First-principles data

At the r²SCAN level, Ga2NAs [P-4m2, #115] shows a volume of 16 Å³ per atom.

In the lab, unstrained Ge (Fd-3m) shows a volume of 22.64 Å³/atom (298 K, diffraction). At the Tersoff (force field) level, 2H-germanium (uniaxial strain ε = -2% along [1-100]) shows a volume of 22 Å³ per atom.

At the HSE level, Ba2Au3Pb [Pmm2] shows a volume of 30 Å³ per atom.

According to SOGGA, ordered PbSe0.5Te0.5 [P4/nmm, #129] (ε_biax = +0.8% in the (001) plane) has a volume of 31 Å³ per atom.

At the r²SCAN level, Ag4SiGeSe6 [Cm, #8] shows a volume of 25 Å³ per atom.

According to PET-MAD-S 1.6+D3(BJ) (machine-learned potential), CdZn3Hg2S5Se [Cm, #8] (ε_biax = +2.4% in the (001) plane) has a volume of 23 Å³ per atom.

At the mBEEF level, TiSi3C4 [P3m1, #156] (2.5 GPa) shows a volume of 11 Å³ per atom.

According to rVV10, L12 Ni3Ge [Pm-3m, #221] (ε_biax = -4.5% in the (111) plane) has a volume of 11 Å³ per atom.

According to r²SCAN, B5PAs2Sb2 [Imm2, #44] has a volume of 15 Å³ per atom.

In experiments on unstrained SeO2 (P42/mbc), the volume is 14.75 Å³/atom (286 K, diffraction). According to rVV10, β-SeO2 [Pmc21] (+1.6% biaxial strain in the (001) plane) has a volume of 15 Å³ per atom.

At the AM05 level, CdBe3Te4 [R3m, #160] shows a volume of 25 Å³ per atom.

According to PET-MAD-S 1.6 (machine-learned potential), TaNb3V2C3 [P3m1, #156] has a volume of 13 Å³ per atom.